DFT results

PBEsol predicts that ordered Sn0.125Si0.875 [Pmm2] (P = 0.5 GPa) (remark: without LO-TO splitting) has a highest-frequency Γ mode without LO–TO splitting of 499 1/cm.
PBEsol predicts that Na2CuAsS4 [I-42m] (remark: without LO-TO splitting) has a highest-frequency Γ mode without LO–TO splitting of 373 1/cm.
LDA predicts that NiGaSn [F-43m] (remark: without LO-TO splitting) has a highest-frequency Γ mode without LO–TO splitting of 209 1/cm.
SevenNet-0 (machine-learned potential) predicts that Bi2O2Se [I4/mmm] (remark: without LO-TO splitting) has a highest-frequency Γ mode without LO–TO splitting of 396 1/cm.
rVV10 gives Mo2SSeTe2 [R3m] (remark: without LO-TO splitting) a highest-frequency Γ mode without LO–TO splitting of 384 1/cm.
r2SCAN gives Ga5P3As2 [I-4m2] (remark: without LO-TO splitting) a highest-frequency Γ mode without LO–TO splitting of 380 1/cm.
rigid-ion Morse (force field) gives BaZn2MgSi2O8 [P-3] (remark: without LO-TO splitting) a highest-frequency Γ mode without LO–TO splitting of 890 1/cm.
PBEsol gives TiNiPd2 [P4/mmm] (P = 6 GPa) (remark: without LO-TO splitting) a highest-frequency Γ mode without LO–TO splitting of 249 1/cm.
r2SCAN predicts that PdTe2 [P-3m1] (-1.5% uniaxial strain along [0001]) (remark: without LO-TO splitting) has a highest-frequency Γ mode without LO–TO splitting of 179 1/cm.
PBEsol predicts that Ti2GaN [R-3m] (+2.25% [1-100]/[0001] shear strain) (remark: without LO-TO splitting) has a highest-frequency Γ mode without LO–TO splitting of 619 1/cm.
PBEsol0 gives Ba4N2FBr [R-3m] (remark: without LO-TO splitting) a highest-frequency Γ mode without LO–TO splitting of 441 1/cm.
HSE06 predicts that carborundum [C2/m] (-1.2% uniaxial strain parallel to [100]) (remark: without LO-TO splitting) has a highest-frequency Γ mode without LO–TO splitting of 995 1/cm. In the lab, unstrained SiC (3C (zinc blende), F-43m) shows a highest zone-centre phonon of 797.5 cm⁻¹ (292 K, FTIR reflectance).
PBEsol predicts that CdZn3Hg2S5Se [Cm] (+1.2% (001) biaxial strain) (remark: without LO-TO splitting) has a highest-frequency Γ mode without LO–TO splitting of 312 1/cm.
r2SCAN gives ZrHfNbN3 [P3m1] (remark: without LO-TO splitting) a highest-frequency Γ mode without LO–TO splitting of 535 1/cm.
MACE-MPA-0 (machine-learned potential) gives Ag3PdNi [P2/m] (P = 8 GPa) (remark: without LO-TO splitting) a highest-frequency Γ mode without LO–TO splitting of 232 1/cm.
SevenNet-0 (machine-learned potential) gives PdIrGe [P4/nmm] (remark: without LO-TO splitting) a highest-frequency Γ mode without LO–TO splitting of 243 1/cm.